When CoCuNi [Cm, No. 8] is calculated with GGA-PBEsol, the theoretical band gap is 0.00 eV.
We ran r²SCAN on Pd2MnNiO4 [C2/m] (on the lattice of Pd2CoNiO4) and found that its density of states within about 0.2 eV of the Fermi level is 0.270 states/eV per atom, its spin polarisation near the Fermi level is 36.18 % and its largest spin moment on one atom is 2.688 μB.
When Ba2ZrTiO6 [P4/mmm] (+2% biaxial strain in the (001) plane, other dimensions held) is calculated with GGA-PBE (remark: doubtful), the energy relative to the unstrained cell is 11.85 meV/atom.
When ordered AlP₀.₅As₀.₅ [P3m1, No. 156] is calculated with GGA-PBEsol, the lattice constant a is 3.934 Å, the lattice constant c is 6.463 Å, the density is 3.065 g/cm³, the mean distance to the nearest neighbour is 2.395 Å, the shortest distance from Al to its first shell of neighbours is 2.378 Å and the longest distance from Al to its first shell of neighbours is 2.463 Å.
When a freestanding sheet of BrHfN is calculated with GGA-PBEsol (remark: without LO-TO splitting), the highest zone-center phonon is 682 cm⁻¹.
When AlB₂InN₄ [P3m1, No. 156] is calculated with LDA, the volume is 9.0 Å³ per atom.
We ran GGA-PBEsol on Ge₃La₂Ni₄Zn₃ [P6/mmm, No. 191] (+2.4% biaxial strain in the (0001) plane, other dimensions held) and found that its density of states within about 0.4 eV of the Fermi level is 0.577 states/eV per atom, its energy relative to the unstrained cell is 12.91 meV/atom and its mean in-plane stress, positive in tension is 5.127 GPa.
When CdMn₂Te₃ [P3̄m1, No. 164] is calculated with HSEsol, the magnetic moment is 0.00 μB per atom.
When ordered CdSe₀.₂₅Te₀.₇₅ [P4̄m2, No. 115] is calculated with PET-OMAD-S (machine-learned potential), the volume is 32.6 Å³ per atom.
When GeSiTa [I4mm, No. 107] is calculated with GGA-PBE, the density of states within about 0.2 eV of the Fermi level is 0.284 states/eV per atom and the mean Fermi velocity is 7.553 10⁵ m/s.
As measured, CuInSe2 (I-42d) at ambient pressure has a highest zone-centre phonon of 212 cm⁻¹ (unpolarised far-infrared reflectivity). When chalcopyrite CuInSe₂ (at 2 GPa) is calculated with GGA-PBE (remark: without LO-TO splitting), the highest zone-center phonon is 209 cm⁻¹.
We ran GGA-PBEsol on Fe₂Ge₂MnNi [P3m1, No. 156] and found that its magnetic moment is 0.94 μB per atom.
When cubic perovskite PbSnO3 [Pm-3m] is calculated with revPBE (remark: doubtful), the hole mass (harmonic mean over directions) is 1.536 m_e.
We ran GGA-PBEsol on O₆TeW [P4/mmm, No. 123] (remark: doubtful) and found that its density of states within about 0.2 eV of the Fermi level is 0.076 states/eV per atom.
When FeNa₅O₄ [Pmmn, No. 59] is calculated with r²SCAN, the largest spin moment on one atom is 3.960 μB.
When ordered PbSi₀.₅Ge₁.₅ [P3m1, No. 156] is calculated with r²SCAN, the density of states within about 0.4 eV of the Fermi level is 0.143 states/eV per atom.
When AgCoFePb [F4̄3m, No. 216] is calculated with EAM (force field), the lowest optical phonon at the zone centre (negative if imaginary) is 124.8 cm⁻¹.
We ran r²SCAN on TiMoAl6 [Cmmm] and found that its volume is 15.1 Å³ per atom.
We ran PET-OMat-S (machine-learned potential) on EuGaO3 [C2/m] (+1.6% uniaxial strain along [100]) and found that its energy relative to the unstrained cell is 1.170 meV/atom and its uniaxial stress, positive in tension is 1.596 GPa.
Measurements on BaO3Ti (P4mm) find a = 3.99, c = 4.04 Å (tetragonal perovskite). When tetragonal BaO₃Ti [P4mm, No. 99] is calculated with GGA-PBEsol (remark: doubtful), the lattice constant c is 4.070 Å.
We ran GGA-PBEsol on GdCoAgB2 [I-4m2] and found that its density is 9.166 g/cm³, its mean distance to the nearest neighbour is 2.186 Å, its lattice constant a is 3.713 Å, its lattice constant c is 9.083 Å and its mean distance from the Gd site to its 16 nearest neighbours is 2.851 Å.
We ran GGA-PBEsol on InGaAl2O6 [R3] and found that its elastic constant C13 is 115.5 GPa, its elastic constant C33 is 336.4 GPa, its elastic constant C44 is 84.86 GPa, its Poisson's ratio (Hill average) is 0.293, its longitudinal speed of sound in a polycrystal is 7.768 km/s and its transverse speed of sound in a polycrystal is 4.203 km/s.
When Bi₃GeSbSe₇ [P3m1, No. 156] is calculated with rVV10, the theoretical band gap is 0.16 eV.
In the lab, GaN (P63mc) shows a shear modulus of 118 GPa, a Young's modulus of 308 GPa (single crystal), a C11 of 390 GPa (wurtzite), a C12 of 145 GPa (wurtzite, single crystal, bulk) and a C13 of 106 GPa (wurtzite). We ran GGA-PBEsol on wurtzite GaN [P63mc] and found that its shear modulus (Hill average) is 108.1 GPa, its Young's modulus (Hill average) is 272.4 GPa, its elastic constant C11 is 346.2 GPa, its elastic constant C12 is 128.0 GPa and its elastic constant C13 is 92.28 GPa.
We ran PW91 on AgMo [R3̄m, No. 166] and found that its formation energy is 0.51 eV per atom.
We ran GGA-PBE on CoNi₇Si₄ [P3̄m1, No. 164] (at 5 GPa) and found that its volume is 10.7 Å³ per atom.
When O₄SiTi [Cmmm, No. 65] (on the lattice of SnSiO4) is calculated with GW (G0W0 from PBE), the theoretical band gap is 2.63 eV.
We ran WC on MgLa2O4 [I4/mmm] (remark: doubtful: it includes the strain energy of another functional's geometry) and found that its formation energy is -3.22 eV per atom.
We ran GGA-PBEsol on Hf₃O₈Sn [P4̄m2, No. 115] and found that its formation energy is -3.10 eV per atom.
We ran GGA-PBE on ordered TiSi₀.₅Ge₁.₅ [Cm, No. 8] and found that its theoretical band gap is 0.00 eV.
When ordered Mg₀.₃₇₅Zn₀.₆₂₅O [Pm, No. 6] is calculated with MACE-MPA-0 (machine-learned potential), the energy relative to the C2 order is 1.773 meV/atom.
In experiments on Fe (Im-3m), the C12 is 141 GPa (α, bcc, single crystal, 298 K), the C44 is 116 GPa (bcc, 250 K) and the ordered moment is 2.18 μB (for Fe, spin moment, 3d plus 4s, neutron diffraction). When bcc Fe [Im-3m] is calculated with r2SCAN+rVV10, the elastic constant C12 is 152.9 GPa, the elastic constant C44 is 104.5 GPa and the largest spin moment on one atom is 2.757 μB.